Computed values

With GGA-PBE, we obtain for Cu2HgSiSe4 [I-4, no. 82] a V/N of 23.4 Å3/atom.

With GGA-PBE, we obtain for GeSiO4 [P-3m1, no. 164] (P = 2 GPa) (remark: doubtful) a reciprocal of the direction-averaged inverse hole effective mass of 1.931 m0.

Calculations on Sc2YAlO6 [R3, no. 146] with GGA-PBE (remark: doubtful: it includes the strain energy of another functional's geometry) yield a formation energy from the elements of -3.34 eV atom⁻¹.

With GGA-PBE, we obtain for Ba2TiFeO6 [P4/mmm, no. 123] (keeping the Sr2TiFeO6 lattice) a mean density of states in a window of roughly ±0.2 eV centred on EF of 0.182 states/eV per atom, a spin polarization P close to the Fermi level of -54.11 % and a maximum local spin moment of 2.647 Bohr magnetons.

Experiment gives Rb2HgF4 (I4/mmm) at ambient pressure a = 4.556 Å (single crystal, single-crystal diffraction). Calculations on Rb2HgF4 [I4/mmm, no. 139] (P = 2 GPa) with r²SCAN yield an a of 4.510 Å, a unit-cell parameter c of 13.62 Å, a ρ of 5.363 g/cc and an average nearest-neighbour interatomic distance of 2.363 Å.

With GGA-PBEsol, we obtain for TiNbN2 [P4/mmm, no. 123] (+0.5% uniaxial deformation along [001]) a V/N of 10.0 Å3/atom.

With GGA-PBEsol, we obtain for a 2D slab of MoSSe a lowest zone-center optical phonon frequency (negative if imaginary) of 207.1 1/cm.

Calculations on Ba2TiSnO6 [P4/mmm] with SCAN yield a V/N of 13.4 Å3/atom.

Calculations on In6WO12 [R-3, no. 148] (+1% uniaxial deformation along [11-20]) with CHGNet 0.3.0 (machine-learned potential) yield an elastic strain energy of 0.377 meV atom⁻¹ and a tension-positive uniaxial stress of 0.952 GPa.

With GGA-PBEsol, we obtain for LiHg3O2 [R-3m, no. 166] a V/N of 19.3 Å3/atom.

Calculations on MoN [P63/mmc, no. 194] ((0001)-plane biaxial strain: -0.8%) with optB88-vdW yield a mean density of states in a window of roughly ±0.2 eV centred on EF of 0.379 states/eV per atom.

With MACE-MPA-0 (machine-learned potential), we obtain for Ti2NbVN4 [C2/m, no. 12] ((100)-plane biaxial strain: +1.6%) a V/N of 9.8 Å3/atom.

With PET-MAD-S 1.6 (machine-learned potential), we obtain for Ga5N2P2As [R3m, no. 160] (-2% uniaxial deformation along [0001]) an elastic strain energy of 4.383 meV atom⁻¹ and a tension-positive uniaxial stress of -4.077 GPa.

Calculations on Pt2SnSi [Pmn21, no. 31] ((001)-plane biaxial strain: -1%) with r²SCAN yield an a of 3.565 Å, a unit-cell parameter b of 6.226 Å, a unit-cell parameter c of 6.172 Å, a ρ of 13.02 g/cc, an average nearest-neighbour interatomic distance of 2.540 Å and a shortest Pt nearest-neighbour distance of 2.453 Å.

With GGA-PBEsol, we obtain for β-CuPd ((001)-plane biaxial strain: +1%) a ρ of 10.81 g/cc, an average nearest-neighbour interatomic distance of 2.570 Å, a shortest Pd nearest-neighbour distance of 2.570 Å, a distance from Pd to its farthest first-shell neighbor of 2.570 Å and a strain perpendicular to the (001) plane of -1.592 %.

Calculations on bütschliite K2CaC2O6 ((0001)-plane biaxial strain: -1.5%) with HSE06@PBE yield a calculated band gap Eg of 6.15 eV.